First-principles data

At the PET-OMAD-S (machine-learned potential) level, niobium-germanium [Pm-3m] shows a formation energy from the elements of -0.2 eV atom⁻¹.
At the GGA-PBE level, SiSnGe2O8 [Cmmm] (remark: doubtful: it includes the strain energy of another functional's geometry) shows a formation energy from the elements of -1.8 eV atom⁻¹.
According to GGA-PBEsol, HfMoWTiO8 [Pm] has a DOS within ~0.4 eV of E_F of 0.479 states/eV per atom, a spin polarisation in the vicinity of the Fermi level of 17.07 % and a max. atomic spin moment m_s of 1.072 μ_B.
According to PW91, tetragonal perovskite barium titanate (at p = 4 GPa) has an atomic volume of 13 A^3/atom. Experimentally, BaTiO3 (P4mm) at ambient pressure has a volume of 12.86 Å³/atom (diffraction).
According to GGA-PBEsol, wurtzite SiGe [P63mc] has a min. optical phonon freq. at Γ (imag. as negative) of 69.17 cm⁻¹.
At the PET-MAD-S 1.6 (machine-learned potential) level, indium fluoride [R-3c] (starting from the R-3c structure) shows a formation energy from the elements of -2.8 eV atom⁻¹. Experiment gives it a formation enthalpy of -1189 kJ/mol.
At the GGA-PBE level, the Co-Ag-Cu compound CoAgCu2 [P4/mmm] (at p = 2.5 GPa) shows a volume strain ε_V of -1.829 %.
At the GGA-PBEsol level, zincblende indium phosphide [F-43m] shows a directional harmonic mean hole mass ⟨1/m_h*⟩⁻¹ of 0.113 m_0. Experiment gives it a hole mass of 0.56 m_e (300 K).